Compound	Symmetry	Case	Functional	Remark	Result	expt.
trigonal Gd2Pd6In	P-3m1, no. 164	-0.75% uniaxial strain along [0001]	DFT-HSE06	doubtful	density of states within about 0.2 eV of the Fermi energy 0.278 states/eV per atom	-
orthorhombic WMn2B4	Immm, no. 71	-	DFT-PBEsol	-	net magnetization 0.48 Bohr magnetons per atom	-
hexagonal ordered Mo0.5W0.5N2	P-6m2, no. 187	+2% biaxial strain in the (11-20) plane	DFT-PBEsol	-	mean atomic volume 9.6 Å³ per atom	-
monoclinic C10H9BrClNO2	P2_1, no. 4	at 8 GPa	r²SCAN+rVV10+SOC	doubtful: the cell isn't fully relaxed	theoretical E_gap 3.73 eV	-
monoclinic C3H9Br2IS	C2/c, no. 15	-	AM05	doubtful	harmonic average of the effective mass of holes over crystal directions 3.883 m0	-
orthorhombic ZrHf2TaSi4	Pmmm, no. 47	-	DFT-r2SCAN	-	mean atomic volume 17.2 Å³ per atom	-
InAl5N6	P3m1	-3% biaxial strain in the (0001) plane	DFT-PBEsol	-	mean atomic volume 10.8 Å³ per atom	-
cubic Cu3Ge	Pm-3m, no. 221	-	MN12-SX	-	density of states within about 0.2 eV of the Fermi energy 0.230 states/eV per atom; Fermi-surface average of vF 13.14 10⁵ m/s	-
monoclinic MnSnSe4	P2/m, no. 10	spins parallel	r²SCAN+rVV10	-	theoretical E_gap 0.00 eV	-
orthorhombic VS	Pnma, no. 62	-2.4% biaxial strain in the (010) plane, other dimensions held	DFT-r2SCAN	-	mean NN distance 2.293 angstrom; minimum distance from S to its nearest neighbors 2.293 angstrom; maximum distance from S to its first-shell neighbors 2.447 angstrom	-
tetragonal BaCdAsF	P4/nmm, no. 129	+1.5% uniaxial strain along [001]	PBEsol+D3(BJ)	-	average electron effective mass 0.25 m0	-
Pd2Sb	Cmc21	-	optB88-vdW	doubtful: it includes the strain energy of another functional's geometry	formation energy per atom -0.38 eV per atom	-
orthorhombic TaNbB3	Amm2, no. 38	+1% uniaxial strain along [010]	DFT-r2SCAN	-	maximum distance from Nb to its first-shell neighbors 2.551 angstrom; mean lateral strain ε_lat -0.245 %	-
orthorhombic PdCo2PtGe2	Amm2, no. 38	at 1.5 GPa	vdW-DF2	-	density of states within about 0.4 eV of the Fermi energy 0.689 states/eV per atom; largest local magnetic moment (spin contribution) 1.112 Bohr magnetons	-
tetragonal CrNi2Al3	P4/mmm, no. 123	-1% biaxial strain in the (001) plane	DFT-PBEsol	not the ground state	density of states within about 0.4 eV of the Fermi energy 0.646 states/eV per atom; largest local magnetic moment (spin contribution) 1.709 Bohr magnetons; E_strain 0.619 meV atom⁻¹; mean in-plane stress σ∥ (positive = tensile) -0.955 GPa	-
CaTiCl6	R-3m	-	DFT-r2SCAN	-	mean atomic volume 34.9 Å³ per atom	-
Pb2Hg3Te5	I-4m2	-	optB88-vdW	doubtful: it includes the strain energy of another functional's geometry	formation energy per atom -0.05 eV per atom	-
rhombohedral Mg2Be3SSe4	R3m, no. 160	-	DFT-HSE06	-	ρ 3.547 g cm⁻³; mean NN distance 2.271 angstrom; unit-cell parameter a 3.791 angstrom; cell parameter along the c axis 47.80 angstrom; ⟨dNN⟩ (Be site, 4-fold coordination) 2.262 angstrom	-
C26H16O2	P21/c	at 1 GPa	HSE06+D3	-	unit-cell parameter a 17.34 angstrom; b-axis length 7.198 angstrom; cell parameter along the c axis 6.536 angstrom; ρ 1.486 g cm⁻³; mean NN distance 1.162 angstrom; minimum distance from H to its nearest neighbors 1.076 angstrom	C26H16O2 (P21/c): a = 17.914, b = 7.661, c = 6.658 Å (single crystal, 296 K, single-crystal X-ray diffraction, on the paper's own axes)
rhombohedral ordered Ga0.625Al0.375As	R3m, no. 160	R3m order with 25% unlike pairs	DFT-HSE06	-	formation energy per atom -0.54 eV per atom	-
YScTi4Co2	Pm	at 5 GPa	DFT-PBEsol	-	mean atomic volume 16.3 Å³ per atom	-
monoclinic AsOF	P2_1, no. 4	-	r²SCAN+D3(BJ)	-	harmonic average of the effective mass of holes over crystal directions 1.909 m0	-
In2AlP3	Cmcm	-	DFT-HSE06	-	density of states within about 0.4 eV of the Fermi energy 0.340 states/eV per atom	-
triclinic Sn2BiSbTe5	P1, no. 1	P1 order with 67% unlike pairs	DFT-r2SCAN	-	mean atomic volume 34.8 Å³ per atom	-
tetragonal NiCu4	P4_2/m, no. 84	-	MACE-MPA-0 (machine-learned potential)	-	mean atomic volume 11.8 Å³ per atom	-
tetragonal NaCuC2	P4/mmm, no. 123	-	DFT-PBEsol	-	extinction coefficient at 193 nm 0.592	-
YPtAlGe	Cmcm	-1.5% biaxial strain in the (001) plane	DFT-PBEsol	-	mean atomic volume 18.7 Å³ per atom	-
orthorhombic PbHg3S2Se2	Pmm2, no. 25	Amm2 order	TPSS	doubtful: it includes the strain energy of another functional's geometry	formation energy per atom -0.17 eV per atom	-
cubic PtHg7	Fm-3m, no. 225	-	DFT (LDA)	-	density of states within about 0.2 eV of the Fermi energy 0.493 states/eV per atom	-
tetragonal BaMgCu	P4/nmm, no. 129	+2% biaxial strain in the (001) plane	DFT (LDA)	-	theoretical E_gap 0.00 eV	-
trigonal HfV2SSe5	P3m1, no. 156	on the lattice of HfZr2SSe5	rev-vdW-DF2	-	net magnetization 0.25 Bohr magnetons per atom	-
monoclinic ordered Al2Te1.5Se1.5	Cm, no. 8	-	MACE-MPA-0 (machine-learned potential)	-	mean atomic volume 30.8 Å³ per atom	-